First-principles data

Q: What does HSE06+D3 give for C6H16O14 (space group P-1, #2) (at 2 gigapascals)?
A: The calculated band gap is 7.0 eV.

Q: What does r2SCAN+rVV10 give for MoVPt2S8 (space group P2, #3)?
A: The volume is 19 Å3/atom.

Q: What does WC give for CoFeAs (space group F-43m, #216)?
A: The volume is 13 Å3/atom.

Task: estimate the LDA result for Ga2BPAs2 (space group Imm2) (+2% biaxial strain in the (001) plane).
Answer: calculated E_g (direct) 0.593 eV

Q: What does PET-OMat-S (machine-learned potential) give for Ni3Sn2Bi (space group Cmcm, #63) (remark: without LO-TO splitting)?
A: The highest optical phonon frequency at Γ is 253 1/cm.

Q: What does LDA give for Pt5Ag (space group P4/mmm, #123)?
A: The calculated band gap is 0.0 eV.

Q: What does r2SCAN give for ZrMoSi (space group Pnma, #62)?
A: The density of states within about 0.4 eV of the Fermi energy is 0.437 states/eV per atom.

Q: What does HSE03 give for ScHI2 (space group R3m) (+4.5% shear strain between [1-100] and [0001])?
A: The calculated band gap is 2.7 eV.

Q: What does PBEsol give for HfPdAuAl (space group F-43m, #216)?
A: The E_form is -0.7 eV/atom.

Task: estimate the r2SCAN result for ScTe (space group P63/mmc) (+2% biaxial strain in the (0001) plane).
Answer: volume 26 Å3/atom
Experimentally, unstrained ScTe (P63/mmc) has a volume of 24.71 Å³/atom (293 K, diffraction).

Q: What does OFR2 give for WFe3Ni4 (space group I4/mmm, #139)?
A: The net magnetization is 1.0 Bohr magnetons per atom.

Task: estimate the SevenNet-l3i5 (machine-learned potential) result for WCo4Cu (space group F-43m, #216).
Answer: volume 12 Å3/atom

Q: What does rev-vdW-DF2 give for alpha-N (space group Pa-3, #205) (uniaxially strained by -3.6% along [110])?
A: The volume is 21 Å3/atom.

Q: What does r2SCAN give for Pt7Si (space group Fm-3m, #225)?
A: The density of states within about 0.2 eV of the Fermi energy is 1.024 states/eV per atom, the polycrystalline shear modulus in the Voigt-Reuss-Hill approximation is 52.64 GPa, the polycrystalline Young's modulus (Hill) is 148.0 GPa, the elastic stiffness coefficient c11 is 327.8 GPa, the elastic stiffness coefficient c12 is 229.5 GPa and the elastic stiffness coefficient c44 is 55.11 GPa.

Task: estimate the rev-vdW-DF2 result for Ga7AlSe5S3 (space group P3m1, #156) (sheared by +2.25% between the [1-100] and [11-20] axes) (remark: doubtful).
Answer: electron effective mass m* 0.15 mₑ

Task: estimate the r2SCAN result for Hg2Zn3S2Te3 (space group R3m, #160) (uniaxially strained by +3% along [1-100]).
Answer: volume 28 Å3/atom

Q: What does MN15-L give for α-PbO (space group P4/nmm, #129) (under uniaxial strain of +2% in the [110] direction, other dimensions fixed)?
A: The calculated band gap is 1.6 eV.
Experimentally, unstrained PbO (α, P4/nmm) has a band gap of 1.96 eV (direct).

Task: estimate the PET-MAD-S 1.6 (machine-learned potential) result for AuCuS (space group Cmcm, #63).
Answer: E_form -0.1 eV/atom

Q: What does r2SCAN give for D019 Mn3Ge (uniaxially strained by +1.5% along [0001])?
A: The lattice parameter along the a axis is 5.447 Å, the unit cell dimension c is 4.448 Å, the calculated density is 6.899 g cm⁻³, the average nearest-neighbor distance ⟨d_NN⟩ is 2.697 Å, the shortest Mn–neighbor distance in the first coordination shell is 2.692 Å and the longest Mn–X distance (X = first-shell neighbor) is 2.755 Å.
As measured, unstrained Mn3Ge (D0_19, P63/mmc) has a = 5.347 Å (composition Mn3.4Ge).

Q: What does AM05 give for NbNi3 (space group Pmmn)?
A: The volume is 12 Å3/atom.
Experimentally, it has a volume of 12.44 Å³/atom (diffraction).

Task: estimate the HSE06+D3 result for TiPt2S6 (space group R-3) (at 3 GPa).
Answer: ΔV/V_0 -8.654 %

Q: What does r2SCAN give for Ga5N3P2 (space group R3m) (+3% biaxial strain in the (0001) plane, other dimensions held)?
A: The density of states within about 0.2 eV of the Fermi energy is 0.043 states/eV per atom, the strain energy E_s is 22.75 meV/atom and the mean in-plane stress σ_∥ (positive = tensile) is 7.771 GPa.

Q: What does PBEsol give for FeMnPtAu5 (space group Pmm2, #25) (remark: without LO-TO splitting)?
A: The highest optical phonon frequency at Γ is 201 1/cm.

Q: What does HSE06+D3(BJ) give for C2H3AuClN (space group P21/m) (at 2 GPa)?
A: The volume is 12 Å3/atom.